compound	symmetry	experiment	theory	remark	cell volume per atom [Å³ per atom]
Co2Cu2Al	No. 166	-	r²SCAN	-	11.3
Ti2PSe2	No. 166	-	rVV10	-	19.6
MoWPt4Ni3	No. 8	-	MACE-MPA-0 (machine-learned potential)	-	14.1
LaCoAl	No. 14	-	SevenNet-l3i5 (machine-learned potential)	-	20.8
Mg3Ga	No. 187	-	GGA-PBEsol	-	20.8
InAl2NP2	No. 44	-	r²SCAN	-	18.3
Pt3RhNi2Al6	No. 107	-	r²SCAN	-	13.4
TaNb2W2Mo	No. 38	-	SevenNet-0 (machine-learned potential)	-	17.1
SrZrO3	No. 74	SrZrO3 (Pnma): volume = 13.79 Å³/atom (diffraction)	rigid-ion Morse (force field)	-	14.1
BaSn2Te3	C2/m	-	r²SCAN	-	36.3
Fe2PtAu	No. 123	-	SevenNet-l3i5 (machine-learned potential)	-	15.1
Sc2ZrCoCu2Al3	No. 38	-	r²SCAN	-	16.3
YRh2Zn2	No. 127	-	r²SCAN	-	16.0
Ca3Mg2Al	P4/mmm	-	PET-MAD-S 1.6 (machine-learned potential)	-	29.6
Ra2ZnBi2	No. 72	-	GGA-PBEsol	-	39.0
gamma-H4NBr	No. 129	volume = 11.70 Å³/atom (diffraction)	PET-OMat-S+D3(BJ) (machine-learned potential)	-	10.8
Fe5Co4Si3	No. 44	-	SevenNet-0 (machine-learned potential)	-	11.1
Zr3Ir	No. 121	volume = 20.59 Å³/atom (diffraction)	PET-MAD-S 1.6 (machine-learned potential)	-	20.8
Rh3NiAl2	No. 123	-	r²SCAN	-	13.0
ordered ScAs0.5Sb0.5	No. 12	-	r²SCAN	-	22.9
Na2CdSiS4	No. 121	-	r²SCAN	-	20.8
Rb2CdNiF6	No. 225	-	r²SCAN	not the ground state	15.2
BaRhAg2In4	No. 166	-	GGA-PBEsol	-	23.6
FeCo4Pt5	No. 47	-	EAM (force field)	-	12.9